{"compound": "double perovskite caesium silver indium bromide", "method": "GGA-PBE", "remark": "without LO-TO splitting", "highest optical phonon frequency at Γ [1/cm]": 156}
{"compound": "tetragonal Al2LuScO6", "space_group": "#121", "method": "SevenNet-l3i5 (machine-learned potential)", "remark": "without LO-TO splitting", "highest optical phonon frequency at Γ [1/cm]": 810}
{"compound": "monoclinic BST 50/50 (BaSrTi2O6)", "space_group": "#8", "system": "(001) in-plane biaxial strain of +2%", "method": "GGA-PBEsol", "remark": "without LO-TO splitting", "highest optical phonon frequency at Γ [1/cm]": 732}
{"compound": "tetragonal hafnium titanate (HfTiO4)", "space_group": "#119", "system": "under 20 GPa", "method": "SevenNet-0 (machine-learned potential)", "remark": "without LO-TO splitting", "highest optical phonon frequency at Γ [1/cm]": 721}
{"compound": "tetragonal silicon(IV) sulfide", "space_group": "#122", "system": "-4.5% [100] uniaxial strain, lateral dimensions fixed", "method": "SevenNet-l3i5 (machine-learned potential)", "remark": "without LO-TO splitting", "highest optical phonon frequency at Γ [1/cm]": 518, "lab value": "unstrained SiS2 (bulk chain structure of edge-sharing tetrahedra, Ibam): highest zone-centre phonon = 630 cm⁻¹ (Raman)"}
{"compound": "ZrBeSi", "space_group": "P63/mmc", "system": "+0.75% biaxial strain in the (10-10) plane", "method": "CHGNet 0.3.0 (machine-learned potential)", "remark": "without LO-TO splitting", "highest optical phonon frequency at Γ [1/cm]": 504}
{"compound": "PtSeTe", "space_group": "P3m1", "system": "at 1.5 GPa", "method": "PBE+D3(BJ)", "remark": "without LO-TO splitting", "highest optical phonon frequency at Γ [1/cm]": 192}
{"compound": "rhombohedral SiGe", "space_group": "#166", "system": "+3% [11-20] uniaxial strain, lateral dimensions fixed", "method": "GGA-PBEsol", "remark": "without LO-TO splitting", "highest optical phonon frequency at Γ [1/cm]": 468, "lab value": "Si0.5Ge0.5 (diamond-type random alloy, Fd-3m): highest zone-centre phonon = 490 cm⁻¹ (film, 300 K, Raman scattering)"}
{"compound": "YAgOSe", "space_group": "R3m", "method": "SevenNet-0 (machine-learned potential)", "remark": "without LO-TO splitting", "highest optical phonon frequency at Γ [1/cm]": 290}
{"compound": "TiWO5", "space_group": "I4mm", "method": "MACE-MPA-0 (machine-learned potential)", "remark": "without LO-TO splitting", "highest optical phonon frequency at Γ [1/cm]": 919}
{"compound": "In3BP4", "space_group": "Pm", "method": "PET-OMat-S (machine-learned potential)", "remark": "without LO-TO splitting", "highest optical phonon frequency at Γ [1/cm]": 652}
{"compound": "monoclinic Al5Ni", "space_group": "#12", "method": "GGA-PBEsol", "remark": "without LO-TO splitting", "highest optical phonon frequency at Γ [1/cm]": 396}
{"compound": "rocksalt rubidium iodide", "space_group": "#225", "method": "revPBE", "remark": "without LO-TO splitting", "highest optical phonon frequency at Γ [1/cm]": 53, "lab value": "RbI (Fm-3m): highest zone-centre phonon = 76 cm⁻¹ (film, far-infrared transmission)"}
{"compound": "carbon (C)", "system": "sheet, in-plane uniaxial ε = -2%, ⊥ shortest lattice translation", "method": "AIREBO (force field)", "remark": "without LO-TO splitting", "highest optical phonon frequency at Γ [1/cm]": 1947}
{"compound": "rutile (titania)", "method": "PET-OMAD-S (machine-learned potential)", "remark": "without LO-TO splitting", "highest optical phonon frequency at Γ [1/cm]": 783, "lab value": "highest zone-centre phonon = 826 cm⁻¹ (rutile, B2g, highest Raman-active mode)"}
{"compound": "tetragonal PbAs2Sb2O9", "space_group": "#139", "method": "MACE-MPA-0 (machine-learned potential)", "remark": "without LO-TO splitting", "highest optical phonon frequency at Γ [1/cm]": 783}
{"compound": "BiScO3", "space_group": "I4/mcm", "method": "GGA-PBE", "remark": "without LO-TO splitting", "highest optical phonon frequency at Γ [1/cm]": 712}
{"compound": "trigonal Hf2GeO6", "space_group": "#164", "method": "MACE-MPA-0 (machine-learned potential)", "remark": "without LO-TO splitting", "highest optical phonon frequency at Γ [1/cm]": 594}
{"compound": "Ge3Si", "space_group": "P63mc", "system": "-2.4% biaxial strain in the (0001) plane", "method": "GFN1-xTB (tight binding)", "remark": "without LO-TO splitting", "highest optical phonon frequency at Γ [1/cm]": 350}
{"compound": "smithsonite (zinc(II) carbonate)", "space_group": "#167", "method": "r²SCAN", "remark": "without LO-TO splitting", "highest optical phonon frequency at Γ [1/cm]": 1417, "lab value": "highest zone-centre phonon = 1408 cm⁻¹ (powder, Raman)"}
{"compound": "cubic caesium bromide (CsBr)", "space_group": "#221", "system": "keeping the CsCl lattice", "method": "PBE+D3(BJ)", "remark": "without LO-TO splitting", "highest optical phonon frequency at Γ [1/cm]": 92, "lab value": "unstrained CsBr (Pm-3m): highest zone-centre phonon = 76.39 cm⁻¹ (measured phonon dispersion)"}
{"compound": "alpha-trilithium nitride", "system": "(0001) in-plane biaxial strain of +0.5%", "method": "GGA-PBEsol", "remark": "without LO-TO splitting", "highest optical phonon frequency at Γ [1/cm]": 690}
{"compound": "AgInIr4O8", "space_group": "F-43m", "method": "SevenNet-0 (machine-learned potential)", "remark": "without LO-TO splitting", "highest optical phonon frequency at Γ [1/cm]": 523}
{"compound": "rhombohedral ZrSiC2", "space_group": "#160", "method": "GGA-PBE", "remark": "without LO-TO splitting", "highest optical phonon frequency at Γ [1/cm]": 752}